First-principles data

| crystal | space group | system | functional | remark | result | experimental value |
|---|---|---|---|---|---|---|
| Cs2ZnSi | Cmcm, No. 63 | - | HSEsol+SOC | - | effective mass of electrons 0.49 m₀ | - |
| TaVO4 | Pmc21, No. 26 | - | DFT (PBEsol) | - | incompressibility 88 GPa | - |
| SiGeC2 | P3m1, No. 156 | at 8 GPa | r2SCAN meta-GGA | - | average volume per atom 10.7 Å³ per atom | - |
| Sn5Zn2Se3Te4 | Imm2, No. 44 | - | DFT (PBEsol) | - | average volume per atom 26.7 Å³ per atom | - |
| Ga4B3As7 | R3m | - | DFT (PBEsol) | - | calculated bandgap energy 0.19 eV | - |
| CaLaIrZn | Amm2, No. 38 | -0.75% uniaxial strain along [001] | DFT (PBEsol) | - | DOS near EF (about ±0.2 eV) 0.688 states/eV per atom; ⟨vF⟩ 3.527 10⁵ m/s; strain-induced change in total energy 0.203 meV per atom; uniaxial stress (tension positive) -0.472 GPa | - |
| LaPt2Ga2 | P4/nmm | - | DFT-LDA | doubtful: it includes the strain energy of another functional's geometry | ΔHf -0.97 eV per atom | - |
| CuMnS2 | P63/mmc, No. 194 | - | vdW-DF | - | calculated bandgap energy 0.00 eV | - |
| Co4P4Se3S | R3, No. 146 | - | HSEsol | - | calculated bandgap energy 1.69 eV | - |
| InAl2 | I4/mmm | - | HSE06 hybrid DFT | doubtful: it relaxed to a cell whose proportions differ from the given one's by over 8% | DOS near EF (about ±0.2 eV) 0.375 states/eV per atom; ⟨vF⟩ 13.60 10⁵ m/s | - |
| C8H6Se2 | P21/c | at 3 GPa | MGGAC | - | mh* (harmonic average over directions) 1.764 m₀ | - |
| AlB2-type MnB2 | P6/mmm | - | TPSS | not the ground state | DOS near EF (about ±0.2 eV) 0.293 states/eV per atom; ⟨vF⟩ 5.067 10⁵ m/s; DOS spin polarization near EF 0.88 %; maximum local spin moment 1.747 μ_B | ordered moment 2.6 μB (for Mn, 77 K) |
| B8 AlAs | - | +2% uniaxial strain along [0001] | HSE06 hybrid DFT | - | average volume per atom 18.2 Å³ per atom | unstrained AlAs (F-43m): volume 22.67 Å³/atom (diffraction) |
| VFeGa | I4mm | - | HSE06 hybrid DFT | without LO-TO splitting | highest phonon wavenumber at q = 0 (without LO–TO splitting) 398 cm-1 | - |
| AgBiSe2 | R3m | - | HSE06 hybrid DFT | - | calculated bandgap energy 1.66 eV | AgBiSe2 (P-3m1): band gap 0.6 eV (at an unstated temperature) |
| TaTi5Pt2 | P-4m2, No. 115 | on the lattice of TaTi5Fe2 | HSE06 hybrid DFT | - | calculated bandgap energy 0.00 eV | - |